Crystal  Symmetry  Method  Remark  Formation energy per atom [eV per atom]  expt.
GaScO3  R3m  MACE-MPA-0 (machine-learned potential)  -  -2.61  -
Cs₃Cu₂I  P4/mmm, tetragonal  PBEsol  -  -0.20  -
TiGeO₄  I-4, tetragonal  PBEsol  -  -2.29  -
CuInS2  Aem2  PBEsol  doubtful: it relaxed to a cell whose proportions differ from the given one's by over 8%  -0.48  CuInS2 (I-42d): formation enthalpy = -222 kJ/mol (give or take 0.034, from 902 to 1,110 K, by Knudsen-cell mass spectrometry)
In₃O  R-3c, rhombohedral  PBEsol  -  -0.42  -
Fe₇RhNi₂  P3m1, trigonal  PET-OMat-S (machine-learned potential)  -  0.06  -
CdHg₅S₂Se₄  P1, triclinic  PBEsol  -  -0.25  -
C18H12P4  P-1  r²SCAN+D4+SOC  doubtful: it includes the strain energy of another functional's geometry  0.17  -
VRh3  Pm-3m  r2SCAN  -  -0.42  -
NiGeO3  R32  r2SCAN  -  -1.53  -
MgBH₅  C2/c, monoclinic  r2SCAN  -  -0.19  -
NbIrSi  F-43m, cubic  LDA  -  -0.73  -